{"compound": "CrNb3Te6", "space_group": "P6_322", "method": "r2SCAN+rVV10", "on-site magnetic moment m_Cr [μ_B]": 3.34}
{"compound": "Sc3Nb", "space_group": "I4/mmm", "method": "r2SCAN", "Sc 3d PDOS per atom integrated over occupied states": 1.8, "normalized first moment of the occupied Sc 3d projected density of states about EF [eV]": -1.19, "Nb 4d PDOS per atom integrated over occupied states": 4.7, "normalized first moment of the occupied Nb 4d projected density of states about EF [eV]": -1.09}
{"compound": "MgNi6Sb", "space_group": "Pmm2", "method": "r2SCAN", "mean Bader atomic volume of magnesium [Å³]": 5.0, "mean Bader atomic volume of nickel [Å³]": 12.7, "mean Bader atomic volume of antimony [Å³]": 16.4}
{"compound": "RbLiCu2(SO4)2(OH)·H2O", "space_group": "Cm", "method": "r2SCAN shifted to the HSE06 gap", "n∞": 2.07, "high-frequency dielectric constant ε∞": 4.28, "index of refraction at 589 nm": 1.59, "double refraction at long wavelengths": 0.997, "optical anisotropy Δn (589 nm)": 0.319, "direct optical absorption onset E_onset at 1 μm⁻¹ [eV]": 0.82}
{"compound": "TmFe4Si2", "space_group": "Pnnm", "method": "r2SCAN", "N(EF) [per eV per atom]": 0.41}
{"compound": "C13H9Cl2N5", "space_group": "P-1", "method": "r2SCAN+rVV10 shifted to the HSE06 gap", "direct optical absorption onset E_onset at 1 μm⁻¹ [eV]": 4.21, "calculated offset of the absorption onset above the band gap [eV]": 0.07, "direct optical absorption onset E_onset at 10 μm⁻¹ [eV]": 4.42, "direct optical absorption coefficient α at λ = 589 nm [per μm]": 0.00, "ideal solar cell efficiency η (thickness L = 0.5 μm, direct absorption) [%]": 0.0}
{"compound": "Sr2IrZn3Ga4", "space_group": "P-4m2", "method": "r2SCAN", "mean Bader effective charge QB of Sr [e]": 1.37, "mean Bader effective charge QB of Ir [e]": -1.24, "mean Bader effective charge QB of Zn [e]": -0.24, "mean Bader effective charge QB of Ga [e]": -0.20}
{"compound": "moschelite (HgI)", "space_group": "I4/mmm", "method": "r2SCAN", "r²SCAN energy gap without spin-orbit interaction [eV]": 1.71, "experimental value": "band gap = 2.37 eV (at 300 K, by optical absorption, on a single crystal)"}
{"compound": "Ca4MgPd3", "space_group": "I4/mcm", "method": "r2SCAN", "mean atomic volume [Å³/atom]": 23.4}
{"compound": "Nb6PtAl", "space_group": "Pm-3", "method": "r2SCAN", "mean atomic volume [Å³/atom]": 17.3}
{"compound": "C14H12CoN2O10", "space_group": "P-1", "method": "r2SCAN+rVV10", "average cobalt spin moment with its induced spin polarisation included [μ_B]": 3}
{"compound": "TiTa2Ru", "space_group": "I4/mmm", "method": "r2SCAN", "calculated Eg^SOC [eV]": 0.00}